Simulation summary

With HISS, we obtain for Nb$_{2}$Co$_{3}$Zn$_{2}$ (R-3m, #166) (spin polarization neglected) a density of states within about 0.4 eV of the Fermi level of 0.239 states/eV per atom.

Calculations on Ru$_{3}$Co$_{2}$Al$_{5}$ (R-3m, #166) with DFT-PBEsol yield a volume of 12.5 Å³/atom.

With MS1, we obtain for TiFeN (P4/nmm, #129) (↑↑↓↓) a net magnetic moment of 0.00 μB/atom.

Calculations on HfAg (P4/nmm, #129) with BLYP yield a density of states within about 0.2 eV of the Fermi level of 0.549 states/eV per atom and a mean Fermi velocity of 5.039 10⁵ m/s.

With HSE12s, we obtain for Mn$_{5}$CoSi$_{6}$ (Immm, #71) (remark: not the ground state) a net magnetic moment of 1.67 μB/atom.

With PET-MAD-S 1.6+D3(BJ) (machine-learned potential), we obtain for Ga$_{7}$AlTe$_{2}$Se$_{6}$ (P3m1, #156) a bulk modulus of 30 GPa.

Calculations on ReAu$_{3}$Cu (C2/c, #15) (under biaxial strain of -1% in the (100) plane) with HSE12s yield a net magnetic moment of 0.54 μB/atom.

With optPBE-vdW, we obtain for wurtzite InN (P63mc) a volume of 16.2 Å³/atom. In experiments on it, the volume is 15.39 Å³/atom (diffraction).

With DFT-HSE06, we obtain for BaSrSi4 (P6/mmm) (remark: doubtful: it includes the strain energy of another functional's geometry) a formation energy of -0.31 eV/atom.

With LAK, we obtain for MgTaCu$_{4}$ (F-43m, #216) (remark: doubtful: it includes the strain energy of another functional's geometry) a formation energy of 0.14 eV/atom.

With DFT-r2SCAN, we obtain for Sc$_{6}$TeO$_{12}$ (R-3, #148) (under an applied pressure of 12 GPa) a median energy of the optical transitions of 9.030 eV.

With r2SCAN+D3(BJ), we obtain for C$_{2}$H$_{7}$N$_{3}$O$_{2}$ (P-1, #2) (under biaxial strain of -1.2% in the (010) plane) (remark: doubtful) a hole mass (harmonic mean over directions) of 3.677 m_e.